Simulation summary

At the optB86b-vdW level, In2Ga (C2/m, No. 12) (cell parameters taken from In2Sn) (remark: doubtful) shows a density of states N(E) averaged over approximately E_F ± 0.2 eV of 0.480 states/eV per atom.
According to revTPSS, SrCu4Ag (F-43m, No. 216) has a density of states N(E) averaged over approximately E_F ± 0.2 eV of 0.591 states/eV per atom.
At the r²SCAN+D3(BJ) level, δ-AuSn (P63/mmc, No. 194) (+3% [1-100] uniaxial strain) shows a density of states N(E) averaged over approximately E_F ± 0.2 eV of 0.326 states/eV per atom and a mean magnitude of the group velocity on the Fermi surface of 11.70 10⁵ m/s.
At the rev-vdW-DF2+SOC level, VFePt2 (P4/mmm) (remark: doubtful) shows a density of states N(E) averaged over approximately E_F ± 0.2 eV of 0.889 states/eV per atom, a maximum atom-resolved spin moment of 2.445 Bohr magnetons and a largest magnitude of the atomic orbital moment μ_L of 0.069 Bohr magnetons.
According to HSE12s, TaRh (P4/nmm) has a density of states N(E) averaged over approximately E_F ± 0.2 eV of 0.578 states/eV per atom and a mean magnitude of the group velocity on the Fermi surface of 4.499 10⁵ m/s.
At the HSE06 level, C40 TaSi2 (P6422, No. 181) shows a density of states N(E) averaged over approximately E_F ± 0.2 eV of 0.262 states/eV per atom.
At the r2SCAN level, HfTaGaC (P-3m1, No. 164) ((11-20)-plane biaxial strain: +0.5%) shows a density of states N(E) averaged over approximately E_F ± 0.2 eV of 0.279 states/eV per atom, a total energy per atom referenced to zero strain of 0.828 meV atom⁻¹ and a ⟨σ_∥⟩ (tension positive) of 1.804 GPa.
At the HSE12s level, SrPdAuAg (I-4m2, No. 119) (cell parameters taken from CaPdAuAg) shows a density of states N(E) averaged over approximately E_F ± 0.2 eV of 0.208 states/eV per atom and a mean magnitude of the group velocity on the Fermi surface of 10.03 10⁵ m/s.
According to AM05, 4H-Au (initial space group P63/mmc) has a density of states N(E) averaged over approximately E_F ± 0.2 eV of 0.289 states/eV per atom.
According to WC, Lu2TeS (R3m) (remark: doubtful: the average over energy may be far from the value at the Fermi level itself, and can even change the other way) has a density of states N(E) averaged over approximately E_F ± 0.2 eV of 0.152 states/eV per atom.
According to HSE06, CuGaW2O6 (R3, No. 146) has a density of states N(E) averaged over approximately E_F ± 0.2 eV of 0.377 states/eV per atom.
At the r2SCAN level, LaPt3Al2 (P6/mmm, No. 191) shows a density of states N(E) averaged over approximately E_F ± 0.2 eV of 0.321 states/eV per atom, a direction-averaged Drude plasma frequency of 5.710 eV, a ħω_p,ab of 3.671 eV, a c-axis Drude plasma frequency of 8.419 eV, an orientation-averaged ρλ product of 13.52 10⁻¹⁶ Ω m² and an ab-plane ρ × λ of 27.91 10⁻¹⁶ Ω m².
According to HISS, Pd (Fm-3m, No. 225) ((111)-plane biaxial strain: -0.75%) has a density of states N(E) averaged over approximately E_F ± 0.2 eV of 1.357 states/eV per atom and a mean magnitude of the group velocity on the Fermi surface of 3.979 10⁵ m/s.
At the HSE06 level, Al2In2N2PAs (Pmm2, No. 25) ((100)-plane biaxial strain: -1%) shows a density of states N(E) averaged over approximately E_F ± 0.2 eV of 0.095 states/eV per atom, a total energy per atom referenced to zero strain of 2.134 meV atom⁻¹ and a ⟨σ_∥⟩ (tension positive) of -1.890 GPa.
At the vdW-DF-cx level, Heusler TiCo2Al (Fm-3m, No. 225) (-1% [110] uniaxial strain) shows a density of states N(E) averaged over approximately E_F ± 0.2 eV of 0.560 states/eV per atom, a mean magnitude of the group velocity on the Fermi surface of 2.853 10⁵ m/s, a spin polarisation of the electronic states near the Fermi level of 42.36 % and a maximum atom-resolved spin moment of 0.505 Bohr magnetons. Experimentally, unstrained TiCo2Al (Fm-3m) has an ordered moment of 0.35 μB (for Co).
At the WC level, YRhIn2 (Cmcm, No. 63) (remark: doubtful) shows a density of states N(E) averaged over approximately E_F ± 0.2 eV of 0.541 states/eV per atom.